Calculated properties

Ta (tantalum) (Fm$\bar{3}$m) / r²SCAN / mean atomic volume: 18.7 Å³/atom; vs measured: Ta (P-421m): volume = 18.44 Å³/atom (295 K, diffraction)
YSc$_2$InN$_4$ (yttrium scandium indium nitride) (Pmmm) / MACE-MPA-0 (machine-learned potential) (remark: without LO-TO splitting) / highest phonon wavenumber at q = 0 (without LO–TO splitting): 588 cm^-1
Ga4AlAsPSb3 (Cm), +1.5% uniaxial strain along [001] / HSE06@PBE / calculated electronic band gap: 0.69 eV
intermetallic MnFe$_2$Co$_4$Ni$_5$ (Pmm2), +1.6% biaxial strain in the (001) plane / LDA / magnetization M: 1.41 Bohr magnetons per atom
Mo2 Se1 Te3 (P3m1), +1.5% biaxial strain in the (0001) plane / HSE06 / calculated minimum vertical band gap: 1.072 eV
KAgO (potassium silver oxide) (R3m) / PBE / mean atomic volume: 20.5 Å³/atom; vs measured: KAgO (I-4m2): volume = 22.20 Å³/atom (diffraction)
hexagonal diamond silicon (P6$_3$/mmc), +0.5% uniaxial strain along [1-100] / modified Tersoff (force field) / mean atomic volume: 20.1 Å³/atom; vs measured: unstrained Si (Fd-3m): volume = 20.02 Å³/atom (298 K, diffraction)
HfSnS$_4$ (hafnium tin sulfide), two-dimensional structure / PW91 / calculated electronic band gap: 0.34 eV
In2 S1 Se1 (P$\bar{6}$m2) / PBE+D3(BJ) / single-crystal elastic constant C13: 12.81 GPa / single-crystal elastic constant C33: 37.49 GPa / single-crystal elastic constant C44: 9.14 GPa
intermetallic ScTaNb$_2$Mn$_2$ (Imm2) / SevenNet-0 (machine-learned potential) (remark: without LO-TO splitting) / highest phonon wavenumber at q = 0 (without LO–TO splitting): 249 cm^-1
Fe1 H1 O2 (Pmn2$_1$) / TPSS / density of states within about 0.2 eV of the Fermi energy: 0.255 states/eV per atom / spin polarization around the Fermi energy: -99.87 % / maximum spin magnetic moment on a single atom: 0.912 Bohr magnetons; vs measured: Fe1 H1 O2 (α (goethite), Pnma): ordered moment = 4 μB (for Fe)
SiO2 (P3121) / HSE06+D4 / calculated minimum vertical band gap: 8.126 eV; vs measured: SiO2 (P42/mnm): optical gap = 8.75 eV (single crystal, 290 K, optical absorption threshold)